Compound; Symmetry; Case; measured; Functional; Remark; Result
copper mercury gallium telluride CuHgGaTe₃; Cm, No. 8; -; -; PET-OMAD-S (machine-learned potential); -; "frequency of the lowest Γ-point optical mode (negative values denote imaginary frequencies) 25.95 cm^-1; lattice thermal conductivity (κ_xx + κ_yy + κ_zz)/3 at 300 K 1.888 W/(m K); mean κ_lat of the monoisotopic crystal at T = 300 K 1.897 W/(m K)"
SrMgCdN2; I4mm; on the lattice of SrMgZnN2; -; DFT-PBEsol; -; theoretical energy gap 0.21 eV
10H-silicon carbide; P3m1, No. 156; +1% [0001] uniaxial strain; unstrained SiC (3C (zinc blende), F-43m): highest zone-centre phonon 797.5 cm⁻¹ (292 K, FTIR reflectance); DFT-r2SCAN; without LO-TO splitting; highest optical phonon frequency at Γ 948 cm^-1
ZrSe₂Br₂; C2/m, No. 12; -; -; MACE-MPA-0+D3(BJ) (machine-learned potential); -; "arithmetic mean of the Voigt and Reuss shear moduli 16.32 GPa; Hill Young's modulus E_H 40.17 GPa; Poisson's ratio (Hill) 0.230"
Y2Sc4In2PN; I4/mmm; -; -; HISS; -; "DOS within ~0.4 eV of E_F 0.443 states/eV per atom; arithmetic mean of the Voigt and Reuss shear moduli 62.28 GPa; Hill Young's modulus E_H 151.6 GPa; maximum zone-centre vibrational frequency of the computational cell 469.5 cm^-1; Poisson's ratio (Hill) 0.217; longitudinal wave speed c_L in a polycrystal 5.983 km/s"
Ca3MgAsSe2Cl; Immm; -; -; PET-OMAD-S (machine-learned potential); -; formation energy from the elements -1.66 eV atom⁻¹
CdTl4Sb4Te; R3m; -; -; PET-MAD-S 1.6 (machine-learned potential); -; mean atomic volume 37.0 Å³/atom
Zr3MnO; Pm-3m; -2% uniaxial strain along [110]; -; DFT-PBEsol; -; theoretical energy gap 0.00 eV
nickel tantalum sulfide NiTa₂S₆; P4₂/mnm, No. 136; -; -; DFT-PBEsol; -; mean atomic volume 18.4 Å³/atom
titanium disulfide; P4₂/mnm, No. 136; at p = 6 GPa; TiS2 (C2/m) at ambient pressure: volume 39.12 Å³/atom (diffraction); DFT-HSE06; -; mean atomic volume 18.4 Å³/atom
intermetallic ScTaGa; P4/nmm, No. 129; -; -; WC; doubtful; DOS within ~0.2 eV of E_F 0.607 states/eV per atom
copper gold iodide CuAu₃I₄; P-43m, No. 215; -; -; DFT (LDA); doubtful: it includes the strain energy of another functional's geometry; ΔE_mix vs. F-43m CuI and F-43m AuI 0.201 meV per atom
YCuNiB2C; I-4m2; -; -; SevenNet-l3i5 (machine-learned potential); -; "arithmetic mean of the Voigt and Reuss shear moduli 51.49 GPa; Hill Young's modulus E_H 139.4 GPa; elastic stiffness coefficient c11 211.0 GPa; elastic stiffness coefficient c12 122.7 GPa; elastic stiffness coefficient c13 125.4 GPa; elastic stiffness coefficient c33 266.5 GPa"
Mg2Cd3S5; Imm2; -; -; DFT-PBEsol; -; static relative permittivity 8.3
H₃OCl; R3m, No. 160; -; -; PBEsol+D3(BJ); -; mean atomic volume 10.9 Å³/atom
Cu₂MnSnTeSe₃; Cm, No. 8; -; -; DFT-PBEsol; -; bulk elastic modulus 60 GPa